Calculated properties

Formula; Space group; System; expt.; Functional; Remark; Result
Mn3Al2Zr; P4/mmm, no. 123; -; -; LDA (VWN); doubtful: the result may owe much to the strain of another method's geometry; highest spin moment of any atom 2.579 μB
CaMnF6; R-3; -4.5% uniaxial strain along [0001]; -; LDA; -; highest spin moment of any atom 2.785 μB
rhombohedral lanthanum ferrite; R-3c, no. 167; -; LaFeO3 (orthorhombic perovskite, Pnma): ordered moment 4.6 μB (for Fe); LDA+U; -; highest spin moment of any atom 4.188 μB
CrRb2F5; P4/mmm, no. 123; (001) in-plane biaxial strain of +4.5%, no out-of-plane cell relaxation; -; LDA; -; highest spin moment of any atom 2.931 μB
O (oxygen); P42/mnm, no. 136; P = 3 GPa; -; mTASK; -; highest spin moment of any atom 0.848 μB
Sr2FeNbO6 (strontium iron niobate); Fm-3m, no. 225; -; -; r2SCAN+SOC; not the ground state; "highest spin moment of any atom 4.131 μB; highest atom-resolved orbital moment m_L in absolute value 0.012 μB"
scheelite-type erbium orthovanadate; -; -; -; PBEsol; -; highest spin moment of any atom 2.883 μB
VRb2F4; I4/mmm, no. 139; (001) in-plane biaxial strain of +1%, no out-of-plane cell relaxation; -; LC-ωPBE; -; "highest spin moment of any atom 2.446 μB; ΔE vs. the undeformed cell 1.270 meV atom⁻¹; average in-plane normal stress (+ tensile, − compressive) 1.125 GPa"
Zn2BeMnO4; I-42m, no. 121; -; -; PBEsol; -; highest spin moment of any atom 4.020 μB
AgO2F6; P-1, no. 2; P = 1 GPa; -; r2SCAN+D3(BJ); -; highest spin moment of any atom 0.330 μB
LiCrO2 (lithium chromium oxide); Cmcm, no. 63; -; LiCrO2 (R-3m): ordered moment 2.68 μB (for Cr, neutron diffraction); DD-r2SCANH; -; highest spin moment of any atom 2.562 μB
wolframite nickel tungstate; -; biaxially strained by -1.5% in the (100) plane; NiWO4 (P2/c): ordered moment 2.25 μB (for Ni, by neutron diffraction, on a single crystal); PBEsol; not the ground state; "highest spin moment of any atom 1.522 μB; ΔE vs. the undeformed cell 4.202 meV atom⁻¹; average in-plane normal stress (+ tensile, − compressive) -4.330 GPa"